HSE06 gives rhombohedral NaBa₂AgBr₆ in R3 a computed band gap of 4.37 eV.
LDA predicts that hexagonal WSi₂C₃ in P6₃mc has a volume of 10.9 Å³ per atom.
HSE06 gives cubic MgYPd₄ in F4̄3m a Poisson's ratio ν_H in the Hill approximation of 0.332, a longitudinal sound speed in the polycrystalline material of 4.713 km s⁻¹, a polycrystalline shear wave velocity of 2.363 km s⁻¹ and an elastic-constant Debye temperature T_D of 302.2 K.
r2SCAN predicts that monoclinic Na₅InO₄ in C2/m has a volume of 15.4 Å³ per atom.
HISS predicts that tetragonal CuIn₃Sb₂Te₂ in P4̄m2 (ε_[100] = -1%, uniaxial) has a volume of 32.2 Å³ per atom.
MACE-MPA-0 (machine-learned potential) gives tetragonal ZnSc₄Zr in P4/mmm a lowest zone-center optical phonon frequency (negative if imaginary) of 72.81 cm⁻¹.
HSEsol predicts that ZrVZn in P4/nmm (at 2.5 GPa) has a density of electronic states g(E) within roughly 0.2 eV on either side of the Fermi level of 0.669 states/eV per atom.
mBJ predicts that monoclinic NiC₂N₂Se₂ in C2/m has a hole effective mass m_h* harmonically averaged over directions of 0.814 m0 and a largest atomic spin magnetic moment of 1.593 Bohr magnetons.
r²SCAN+D3(BJ)-ATM gives hexagonal MgScGa in P6₃/mmc a volume of 18.9 Å³ per atom.
PET-MAD-S 1.6 (machine-learned potential) gives rhombohedral Ti₂Pt₂GeSn in R3m a formation energy from the elements of -0.94 eV/atom.
DD-r²SCANH gives hexagonal BaGeTeO₆ in P6̄c2 a computed minimum vertical band gap of 6.869 eV.
r2SCAN gives tetragonal ZnNbPt₂ in P4/mmm a density of electronic states g(E) within roughly 0.2 eV on either side of the Fermi level of 0.358 states/eV per atom.
HSE06 predicts that monoclinic Cd₄S₃Te in Cm (ε_[100] = -1.5%, uniaxial) has a distance from sulfur to the furthest atom in its first coordination sphere of 2.606 Å and an average transverse strain of 0.518 %.
PET-OMat-S (machine-learned potential) gives tetragonal AgIn₅S₄Se₄ in P4̄2m a G_H of 13.46 GPa, an E_VRH of 34.42 GPa, a single-crystal elastic constant C11 of 38.94 GPa, a single-crystal elastic constant C12 of 24.47 GPa, a single-crystal elastic constant C13 of 18.35 GPa and a single-crystal elastic constant C33 of 34.58 GPa.
SevenNet-l3i5 (machine-learned potential) gives hexagonal KLaO₂ in P6₃/mmc a bulk modulus B of 67 GPa.
OFR2 predicts that tetragonal sodium metagallate in I4̄2d has a volume of 12.8 Å³ per atom. Experimentally, NaGaO2 (Pna21) has a volume of 13.12 Å³/atom (diffraction).
PBEsol predicts that monoclinic CsLiMgO₂ in C2/m has an average electron effective mass of 0.38 m0.
r²SCAN-L gives tetragonal InPtAl₅ in P4/mmm a density of electronic states g(E) within roughly 0.2 eV on either side of the Fermi level of 0.400 states/eV per atom.
r2SCAN gives Mo2GaC MAX phase in P63/mmc (+1% uniaxial strain along [1-100]) a volume of 13.3 Å³ per atom.
SevenNet-0 (machine-learned potential) gives SnSi3 in Cm (-1.5% biaxial strain in the (001) plane) a volume of 23.0 Å³ per atom.
PET-OMAD-S (machine-learned potential) gives MoSi2-type Au₂Al in I4/mmm ((110) plane strained biaxially by +1%) an E_strained − E_unstrained of 1.313 meV per atom and an avg. in-plane stress (+ = tension) of 1.274 GPa.
r2SCAN gives tetragonal Ag₂GeSn in P4/mmm (remark: doubtful) an average Fermi velocity of 10.70 10⁵ m/s.
GW (G₀W₀@HSE06) predicts that cubic strontium oxyorthosilicate in P4̄3m (same cell size and shape as Ba₃SiO₅) has a computed minimum vertical band gap of 4.930 eV.
r²SCAN+D3(BJ) predicts that trigonal Na₂Be₂SbAs in P3̄m1 (2/2 SL) has an average electron effective mass of 0.55 m0.
r2SCAN predicts that ZnWO4 in P2/c (+1% uniaxial strain along [010]) has a lowest zone-center optical phonon frequency (negative if imaginary) of 85.54 cm⁻¹.
r2SCAN gives hexagonal VCuNi in P6̄m2 (same cell size and shape as VPtNi) an average nearest-neighbour interatomic distance of 2.462 Å and a mean Cu-site bond distance (CN = 14) of 2.705 Å.
r²SCAN+rVV10 predicts that gray elemental selenium ((112̄0) plane strained biaxially by +0.8%) has a volume of 27.0 Å³ per atom. As measured, unstrained Se (P3121) has a volume of 27.26 Å³/atom (diffraction).
r2SCAN predicts that MgZnSiO4 in Imma has a lowest zone-center optical phonon frequency (negative if imaginary) of 166.2 cm⁻¹, an average κ_L at 300 K of 15.31 W/(m·K) and a mean κ_lat of the monoisotopic crystal at T = 300 K of 15.69 W/(m·K).
SevenNet-0 (machine-learned potential) gives tetragonal HfZrMoAu in P4mm (remark: doubtful: it relaxed to a cell whose proportions differ from the given one's by over 8%) a volume of 19.5 Å³ per atom.
HSE06 predicts that tetragonal Sc₂ZrTiAg₈ in I4/mmm has a density of electronic states g(E) within roughly 0.4 eV on either side of the Fermi level of 0.282 states/eV per atom, a spin polarisation near the Fermi level of 3.67 %, a largest atomic spin magnetic moment of 1.230 Bohr magnetons and a formation energy referenced to the P4/mmm phases of ScTiAg₄ and ScZrAg₄ of -20.76 meV per atom.
HSE06 gives orthorhombic lutetium orthoaluminate in Pmc2₁ a computed band gap of 5.98 eV.
r2SCAN gives tetragonal Ge₅Sn₃ in P4̄m2 a computed band gap of 0.00 eV.